First-principles data

Calculations on Hf2NbTe2 in I4/mmm with r2SCAN+D3(BJ) yield a lowest optical phonon at the zone centre (negative if imaginary) of 51.39 cm⁻¹.
Measurements on unstrained RuO2 (P42/mnm) find a band gap of 0 eV (a metal, no gap). With HSE12s, we obtain for ruthenium(IV) oxide in P4<sub>2</sub>/mnm (strained +1.8% in shear between [110] and [001]) a calculated band gap of 0.00 eV.
Calculations on InGa<sub>4</sub>Al<sub>3</sub>P<sub>8</sub> in R3m with HSE06 hybrid DFT yield a calculated smallest direct gap of 2.135 eV.
Experimentally, AgAlS2 (chalcopyrite, I-42d) has a band gap of 3.13 eV. Calculations on AgAlS2 in P3m1 with HSE06 hybrid DFT yield a calculated band gap of 2.84 eV.
With MS2, we obtain for HfPtGa in P-6m2 a volume of 16.5 Å³/atom.
With r2SCAN meta-GGA, we obtain for KInC2O6 in R-3 (+0.8% biaxial strain in the (0001) plane) a static dielectric constant of 6.9.
With DFT (PBEsol), we obtain for Li2ThGeSe4 in P2/m a mean electron effective mass of 0.65 m_e.
Calculations on aluminum monotelluride in R-3m (+1.5% equibiaxial strain in (0001), other strain components zero) with PET-OMat-S+D3(BJ) (machine-learned potential) yield an energy relative to the unstrained cell of 3.736 meV/atom and a mean in-plane stress, positive in tension of 1.265 GPa.
As measured, HfS2 (P-3m1) has a band gap of 1.96 eV (indirect). With N12-SX, we obtain for HfS2 in Fd-3m a calculated band gap of 1.44 eV.
With SCAN+rVV10, we obtain for Ta<sub>3</sub>Ru in Fm-3m a volume of 16.2 Å³/atom.
Calculations on Mg<sub>4</sub>S<sub>3</sub>Te in Cm with HSE12s yield a calculated band gap of 2.80 eV.
With r2SCAN+rVV10, we obtain for K2FeGeTe4 in I-42m (+0.5% uniaxial strain along [001]) a volume of 31.8 Å³/atom.
With DFT (PBEsol), we obtain for TiV2Sb in Ama2 a volume of 15.3 Å³/atom.
With DFT (PBEsol), we obtain for manganese diphosphide in P6/mmm (remark: not the ground state) a density of states within about 0.4 eV of the Fermi level of 0.836 states/eV per atom, an elastic constant C11 of 27.96 GPa, an elastic constant C12 of 222.2 GPa, an elastic constant C13 of 28.21 GPa, an elastic constant C33 of 207.2 GPa and an elastic constant C44 of -64.47 GPa.
Calculations on Cd<sub>3</sub>Zn<sub>3</sub>S<sub>2</sub>Te<sub>4</sub> in P3m1 (strained +1.12% in shear between [1-100] and [0001]) with HSE06 hybrid DFT (remark: without LO-TO splitting) yield a highest zone-center phonon frequency of 313 cm-1.
With r2SCAN+SOC, we obtain for ScIr<sub>3</sub>B<sub>2</sub> in P6/mmm a density of states within about 0.2 eV of the Fermi level of 0.278 states/eV per atom.